Simulation summary

r²SCAN predicts that Na$_8$Au$_2$Te$_5$Cl$_{30}$ [P$\bar{1}$] has a bulk modulus of 8 GPa. r²SCAN gives a (11$\bar{1}$)-oriented BaIrAs$_2$ surface [C2/m] a vacuum work function of 3.65 eV. r²SCAN predicts that a (112)-oriented MnAu$_5$In surface [Cm] has an E$_{ad}$ of H using r²SCAN of 0.02 eV, an E$_{ads}$ of CO (r2SCAN) of -0.64 eV and a difference in adsorption energy (H minus CO) at the r2SCAN level of 0.67 eV. r²SCAN gives GaHfOSe$_2$ [R3m] a crystal density of 6.62 g/cm^3, an energy relative to competing phases of 54 meV per atom and an atomisation energy per atom of 5.25 eV/atom. r²SCAN gives Zn3Al2Sn3N8 [Pc] an ε$_{elec}$ from r2SCAN of 6.08. r²SCAN predicts that the (102) surface of Cu3AsSe4 [I-42m] has an E$_{ad}$ of H using r²SCAN of -0.31 eV. r²SCAN gives TaFe$_2$Co$_3$Sb$_3$ [Imm2] a crystal density of 9.23 g/cm^3, an energy relative to competing phases of 123 meV per atom, an atomisation energy per atom of 4.42 eV/atom and a DOS(E$_F$) of 0.21 per eV per atom. HSE predicts that BN [P6$_3$mc] has a computed smallest valence-to-conduction band separation at the same k-point of 9.12 eV. In the lab, BN (hexagonal layered, P63/mmc) shows a smallest direct gap of 6.36 eV (film, 300 K, photocurrent excitation spectroscopy). the study of a defect in HSE06 (on r²SCAN+rVV10's structures) predicts that interstitial H in NaGaO2 [Pna21] has a HSE06 defect acceptor level above the VBM of 4.25 eV, a HSE06 depth of the defect's deepest level from the nearer band edge of 0.44 eV and a HSE06 donor level of H$_i$ below the conduction band minimum of 0.44 eV. band alignment in G0W0 (on r²SCAN's bands) predicts that a (100)-oriented Nb₂TaRbO₈ surface [#15] has an ionisation potential of the most stable crystal face from one-shot GW of 4.75 eV and a depth of the G0W0 quasiparticle conduction band edge below the vacuum level of -0.86 eV. r²SCAN gives GdBi15O16(SO3)8 [P1] a crystal density of 7.67 g/cm^3, an energy relative to competing phases of 69 meV per atom and an atomisation energy per atom of 4.18 eV/atom. r²SCANh gives Bi$_3$HfTiTa$_{11}$O$_{36}$ [P1] a formation energy from the elements of -2.88 eV/atom. the study of a defect (r²SCAN, against HSE06's band edges) gives interstitial F in ZnAlBO$_4$ [Pnma] an E$_{form}$ (mid-gap Fermi level, growth conditions favoring the defect) of 2.18 eV and an E$_f$(F_i) at E$_F$ = E$_{VBM}$ + E$_g$/2 with μ_F at its elemental value of -1.09 eV. r²SCAN gives TiGeSi [Cmcm] (slab: large) an E$_{ad}$ of H using r²SCAN of -0.04 eV. r²SCAN gives Nb$_6$IrSn [Pm$\bar{3}$] a formation energy from the elements of -0.31 eV/atom. r²SCAN gives TiW$_2$O$_6$ [P2$_1$/c] a volume per atom of 10.9 Å3/atom. r²SCAN gives Ni$_4$Cu$_2$Be$_3$Si$_3$ [I4/mmm] a formation energy from the elements of -0.35 eV/atom. DD-RSH-CAM with spin-orbit coupling gives LiGaS2 [P3m1] a computed VBM–CBM gap of 2.61 eV. Measurements on LiGaS2 (Pna21) find a band gap of 4.15 eV. r²SCAN+rVV10 gives CsYAc$_2$Sb$_2$Te$_2$ [R$\bar{3}$m] a G-modulus of 22 GPa and a Young modulus of 56 GPa. HSE predicts that CaP$_2$O$_6$ [C2/c] has a computed VBM–CBM gap of 7.74 eV. DD-r²SCANH with spin-orbit coupling predicts that AgGa$_5$Se$_8$ [P$\bar{4}$] has a computed VBM–CBM gap of 1.61 eV. r²SCAN predicts that Ag$_3$TaTe$_3$Se [Cmc2$_1$] has a volume per atom of 32.6 Å3/atom. r²SCAN gives the (103) surface of V5Mn4Fe2 [P4/mmm] a γ$_{surf}$ of 2.50 J m⁻². HSE06 with spin-orbit coupling gives orthorhombic PdS$_2$ a HSE06 direct–fundamental gap difference including SOC of 0.87 eV and a HSE06 energy gap without minus with spin-orbit interaction of 0.00 eV. r²SCAN gives La$_2$BC [C2/m] a formation energy from the elements of -0.41 eV/atom. r²SCAN gives RbHf$_4$Zr$_2$TiN$_8$ [R$\bar{3}$m] a bulk modulus of 203 GPa. r²SCAN+rVV10 gives Ba$_8$MnFe$_3$S$_{16}$ [Pm] a formation energy from the elements of -1.66 eV/atom. HSE gives Pb$_2$O$_3$ [R$\bar{3}$] a magnetization M of 0.00 Bohr magnetons per atom. r²SCAN+U gives Ba$_4$Cu$_3$O$_7$ [I$\bar{4}$3m] a crystal density of 6.15 g/cm^3. r²SCAN predicts that Na$_4$CaWN$_4$ [Cm] has a bulk modulus of 56 GPa. r²SCAN+rVV10 gives the (0001) surface of AcO [R-3m] a γ$_{surf}$ of 0.62 J m⁻². HSEsol predicts that Mg$_{31}$GaAsSe$_{31}$ [R3m] has a volume per atom of 25.8 Å3/atom.